DFT results

Experiment gives unstrained Ca3SbN (Pm-3m) a volume of 22.87 Å³/atom (diffraction). PET-OMat-S (machine-learned potential) predicts that Ca3SbN in Pm-3m (-2% uniaxial strain along [110]) has a volume of 23 Å³ per atom.
optB88-vdW predicts that ordered Si0.5Ge0.5 in P3m1, trigonal ((0001) in-plane biaxial strain of +1.6%) has a volume of 23 Å³ per atom.
LDA predicts that NbTiSi2 in Pmmm, orthorhombic ([010] axis strained uniaxially by +3%) has a volume of 15 Å³ per atom.
r2SCAN predicts that Zn2ReLa in P4/mmm, tetragonal has a volume of 19 Å³ per atom.
Measurements on WN (P-6m2) find a volume of 10.23 Å³/atom (diffraction). PET-OMAD-S (machine-learned potential) gives δ-WN in P-6m2, hexagonal a volume of 10 Å³ per atom.
PBE gives ordered Ge1.5Si1.5N4 in R3, rhombohedral ((10-10) in-plane biaxial strain of -1.2%) a volume of 10 Å³ per atom.
PBEsol gives ordered Sn0.5625Si0.4375 in Cm, monoclinic ((001) in-plane biaxial strain of +1.2%) a volume of 28 Å³ per atom.
revPBE predicts that MnMgTe2 in P-4m2, tetragonal (remark: not the ground state) has a volume of 35 Å³ per atom.
PBE predicts that MgMnO3 in Pm-3m has a volume of 10 Å³ per atom.
In experiments on Sn3Ti5 (P63/mcm), the volume is 19.13 Å³/atom (diffraction). PET-OMat-S (machine-learned potential) gives Sn3Ti5 in P6_3/mcm, hexagonal a volume of 19 Å³ per atom.
PBEsol predicts that SnSi2GeO8 in P1, triclinic has a volume of 15 Å³ per atom.
As measured, unstrained Ta2O5 (Pmmm) has a volume of 12.73 Å³/atom (diffraction). PET-OMat-S+D3(BJ) (machine-learned potential) predicts that Ta2O5 in Pmmn, orthorhombic ((100) in-plane biaxial strain of +1.5%) has a volume of 14 Å³ per atom.
PBEsol gives HfCdO3 in R3c, rhombohedral a volume of 13 Å³ per atom.
PET-OMAD-S (machine-learned potential) predicts that HfZr3Si4 in Pmmm has a volume of 17 Å³ per atom.
LDA gives In2NP in P-6m2, hexagonal a volume of 23 Å³ per atom.
PBE+D3(BJ) predicts that SnSiO4 in Cmmm (-2% biaxial strain in the (001) plane) has a volume of 10 Å³ per atom.
PBEsol gives Cd3SSeTe in P3m1, trigonal a volume of 29 Å³ per atom.
MACE-MPA-0 (machine-learned potential) predicts that VHfO4 in Pmc2_1, orthorhombic ([001] axis strained uniaxially by -0.5%) has a volume of 19 Å³ per atom.
PET-OMAD-S (machine-learned potential) gives MoTiTa2C2 in P3m1, trigonal a volume of 13 Å³ per atom.
PBEsol gives ordered InP0.5As0.5 in F-43m, cubic ((001) in-plane biaxial strain of -1.6%) a volume of 26 Å³ per atom.
PBEsol gives HfTe in P-6m2 a volume of 23 Å³ per atom.
PBEsol gives ordered In0.5Ga0.5Te in R-3m, rhombohedral a volume of 27 Å³ per atom.
PBEsol gives Ge5Si9 in R3m a volume of 21 Å³ per atom.
PBE predicts that Nb2CO in R-3m, rhombohedral has a volume of 12 Å³ per atom.
PW91 gives HfTa2NbN4 in P2/m a volume of 11 Å³ per atom.
In experiments on GeO2 (P42/mnm), the volume is 9.23 Å³/atom (diffraction). rigid-ion Morse (force field) predicts that beta-quartz GeO2 in P6222 has a volume of 17 Å³ per atom.
PBE predicts that ZrZnK2O4 in F-43m, cubic has a volume of 22 Å³ per atom.
PET-OMat-S (machine-learned potential) gives Zn4Ni in Im-3m, cubic a volume of 17 Å³ per atom.
PBEsol predicts that CoFeLu2C2 in Pmmm, orthorhombic has a volume of 14 Å³ per atom.
LDA gives PbSnSeTe in R3m, rhombohedral a volume of 29 Å³ per atom.
Experimentally, GaAs (F-43m) has a volume of 22.59 Å³/atom (diffraction). rev-vdW-DF2 predicts that GaAs in P6_3/mmc, hexagonal has a volume of 27 Å³ per atom.
Measurements on TaSi2 (P6422) find a volume of 14.47 Å³/atom (diffraction). PBE gives TaSi2 in I4/mmm, tetragonal a volume of 15 Å³ per atom.